Computed values

DFT (r2SCAN) run on TiCoP (Pnma), (100) surface, ending in Ti over Co finished: out-of-plane displacement of outer titanium atoms (positive away from the slab centre) = -0.24 Å
r²SCAN+rVV10 run on NbSe₂ (P6₃/mmc, #194) finished: cell volume per atom = 22 Å³ per atom [lab value: NbSe2 (P-6m2): volume = 21.56 Å³/atom (diffraction)]
r²SCAN+rVV10 run on BaAs₃ (C2/m, #12), dilute Sn impurity (remark: it replaces As; with a chemical potential of -0.2 eV for the replaced atom) finished: dissolution energy from the elemental solute = -0.19 eV
DFT (r2SCAN) run on W5Mo (Cmmm), (010) surface, ending in WMo over 2 W and, on the other side, ending in 2 W over 2 W finished: γ_avg = 3.41 J/m2, average isotropic surface stress (positive = tensile) = 4.0 N/m
DFT (r2SCAN) run on Sc₂WO₆ (P4₂/mnm, #136), (110) face, top layer O, then 2 O, from the bulk band edges finished: ionization energy = 7.5 eV
DFT (r2SCAN) run on Ag₀.₇₄₆Al₀.₂₅₄ (Fm-3m, #225), random mixed crystal finished: energy of mixing = -25.1 meV/atom, symmetric Margules parameter W = -0.133 eV per shared site, density = 8.67 g/cc, excess volume over the linear Vegard interpolation between end members = -1.2 %
DFT (r2SCAN) run on LaPt₂B (P6₂22, #180), (10-10) face, top layer half a layer of LaB, then 2 Pt finished: average surface stress (fxx + fyy)/2 (positive in tension) = 1.1 N/m
DFT (r2SCAN) run on half-Heusler HfPdSn (F-43m), (100) surface, ending in half a plane of Pd over HfSn finished: out-of-plane displacement of outer palladium atoms (positive away from the slab centre) = -0.26 Å